First-principles data

Measurements on MgGeN2 (Pna21) find a band gap of 4.28 eV (film, optical transmittance). Calculations on orthorhombic MgGeN2 with vdW-DF-cx yield a calculated band gap E_g of 2.86 eV. With PBEsol, we obtain for Y4InN5 in R-3m, rhombohedral (keeping the Sc4InN5 lattice) an average nearest-neighbor distance of 2.249 Å and an average Y-site bond length (6 nearest neighbors) of 2.265 Å. Calculations on ZrTi2GeO8 in Cm, monoclinic with LDA yield a volume per atom of 11.6 Å³/atom. Calculations on petedunnite (CaZnSi2O6) in C2/c, monoclinic with PBEsol+D3(BJ) (remark: doubtful: it includes the strain energy of another functional's geometry) yield a ΔH_f of -2.69 eV per atom. Calculations on LuTaO4 in P-4m2, tetragonal with PBEsol (remark: without LO-TO splitting) yield an ω_max(Γ) of 660 cm-1. Experimentally, Ni3Sn (Fm-3m) has a volume of 13.37 Å³/atom (diffraction). Calculations on high-temperature cubic Ni3Sn with PBEsol yield a volume per atom of 12.5 Å³/atom. With HSE06@PBE, we obtain for LiBiPb2O6 in R3, rhombohedral (biaxial ε_∥ = -1%, (0001) plane) a calculated E_g (direct) of 2.109 eV. Calculations on CsNa2 in P6_3/mmc, hexagonal with LDA yield a DOS within ~0.4 eV of E_F of 0.594 states/eV per atom. Calculations on NbWSSe3 in P3m1, trigonal (biaxial ε_∥ = -3%, (0001) plane) with PBE+D3(BJ) yield a calculated band gap E_g of 0.00 eV. Calculations on PtCoNiSi6 in I4mm with PET-OMat-S (machine-learned potential) yield a volume per atom of 14.1 Å³/atom. With HSEsol, we obtain for Ca3O2Se in P-3m1, trigonal a calculated band gap E_g of 2.26 eV. With PBE, we obtain for La2ScAlO6 in P4/mmm (at 8 GPa) an effective mass of electrons of 0.61 m_e. Calculations on rhombohedral NaNbO3 in R3c, rhombohedral (biaxial ε_∥ = +2.4%, (0001) plane) with PBEsol yield a lattice strain Δd/d_0 of the (0001) planes of -1.457 %. With HSE06@PBE, we obtain for InGaAlN3 in Imm2, orthorhombic (+3.6% biaxial strain parallel to (001), zero out-of-plane strain) a calculated band gap E_g of 1.94 eV. Calculations on PtNi3 in Pmmm, orthorhombic with PET-OMat-S (machine-learned potential) yield a ΔH_f of -0.05 eV per atom. Calculations on rock-salt TiN (+1% [001] uniaxial strain) with PBE yield a DOS within ~0.2 eV of E_F of 0.400 states/eV per atom, a mean magnitude of the group velocity on the Fermi surface of 7.334 10⁵ m/s, an E(ε) − E(0) of 1.434 meV atom⁻¹ and a uniaxial stress (+ tensile, − compressive) of 4.946 GPa. With LDA, we obtain for PbBi2SnO6 in R3, rhombohedral (biaxial ε_∥ = -1%, (10-10) plane) (remark: doubtful: the k-points may have missed a band edge, or a crossing of bands) an effective mass of electrons of 0.97 m_e. With GW (G0W0@PBE), we obtain for ScGa2AlS6 in R3 a calculated band gap E_g of 2.02 eV. With rSCAN, we obtain for defect chalcopyrite CdGa2Se4 in I-4 a directional harmonic mean hole mass ⟨1/m_h*⟩⁻¹ of 0.362 m_e. Calculations on HfZrO4 in P-4m2, tetragonal (biaxial ε_∥ = +1%, (001) plane) with PBE yield a volume per atom of 11.5 Å³/atom. Calculations on Pt10GaAlP2 in Pmmm (-1.5% uniaxial strain along [100]) with SevenNet-0 (machine-learned potential) yield a volume per atom of 15.4 Å³/atom. With PBEsol, we obtain for Sn2TiSiO8 in Cmm2, orthorhombic a frequency of the lowest Γ-point optical mode (negative values denote imaginary frequencies) of 130.4 cm-1, a one-third of the trace of the high-frequency dielectric tensor of 5.008 and an orientationally averaged refractive index in the long-wavelength limit of 2.238. As measured, Pd (fcc, Fm-3m) has a bulk modulus of 180 GPa. Calculations on hcp Pd in P63/mmc with PBE yield a bulk modulus B of 170 GPa. With TPSS, we obtain for AlBNP in Cm, monoclinic (+1% [001] uniaxial strain) a DOS within ~0.2 eV of E_F of 0.083 states/eV per atom. Experiment gives Sb2SeTe2 (alloy, R-3m) a band gap of 0.42 eV (98 K, FTIR). With PBE+D4, we obtain for Sb2SeTe2 in R3m, rhombohedral a calculated E_g (direct) of 0.178 eV. With PET-OMAD-S (machine-learned potential), we obtain for AgCuIn in R3m, rhombohedral a ΔH_f of 0.13 eV per atom. With PET-OMat-S+D3(BJ) (machine-learned potential), we obtain for As2SeTe2 in R-3m, rhombohedral a frequency of the lowest Γ-point optical mode (negative values denote imaginary frequencies) of 53.41 cm-1. Calculations on MgCd2Zn2O5 in C2/m, monoclinic (-0.75% [100] uniaxial strain) with PBE yield a longest center-to-vertex distance in the Zn coordination polyhedron of 2.303 Å and a mean transverse strain ε_trans of 0.266 %. In experiments on unstrained SrCoO3 (Pm-3m), the volume is 11.23 Å³/atom (diffraction). With PBEsol, we obtain for cubic SrCoO3 (biaxial ε_∥ = +1%, (111) plane) a volume per atom of 11.0 Å³/atom. With PET-OMAD-S (machine-learned potential), we obtain for InGa4P3As2 in R3m, rhombohedral a bulk modulus B of 69 GPa. Calculations on NbMoCN in P3m1, trigonal with SevenNet-l3i5 (machine-learned potential) yield a ΔH_f of -0.21 eV per atom. Calculations on Mo2Fe in Fmmm, orthorhombic (+3% [001] uniaxial strain) with PBE yield a unit-cell parameter a of 3.118 Å, a b-axis length of 4.247 Å, a unit cell dimension c of 13.25 Å, a density of 9.378 g/cm^3, an average nearest-neighbor distance of 2.634 Å and a shortest Fe–X distance (X in the first shell) of 2.634 Å.